Ba₃O (#67) / MACE-MPA-0 (machine-learned potential) / cell volume per atom: 56.4 Å³/atom
PdZr₆Se₂ (#189) / GGA-PBEsol / cell volume per atom: 19.5 Å³/atom
CuIn₃O (#127) / MACE-MPA-0 (machine-learned potential) (remark: doubtful: it relaxed to a cell whose proportions differ from the given one's by over 8%) / cell volume per atom: 15.9 Å³/atom
Mn₈CaBaAs₄ (#10) / GGA-PBEsol (remark: doubtful: the cells may be in different spin or electronic states, so their differences needn't come from the stated change) / cell volume per atom: 15.9 Å³/atom
Al₃N₂As (#36) / r²SCAN / cell volume per atom: 13.4 Å³/atom
In₂Au₂Sb (#156), at 1 GPa / PET-OMAD-S (machine-learned potential) / cell volume per atom: 23.4 Å³/atom
AgRbCs₄O₂Se (#123) / HSE / cell volume per atom: 37.0 Å³/atom
NaClF (I4/mmm) / PBEsol+D3 / cell volume per atom: 16.9 Å³/atom
BiAg (#194) / PET-MAD-S 1.6 (machine-learned potential) / cell volume per atom: 25.6 Å³/atom
Ga₂B₂As₃Sb (#156) / PET-OMat-S (machine-learned potential) / cell volume per atom: 19.7 Å³/atom
CrFe5Pt (R3m) / GGA-PBEsol / cell volume per atom: 11.8 Å³/atom
C₇H₅Br₂NO₂ (#2), uniaxial [010] strain of +2% / r²SCAN+rVV10 / cell volume per atom: 11.9 Å³/atom; vs lab value: unstrained C7H5Br2NO2 (P-1): volume 12.35 Å³/atom (293 K, diffraction)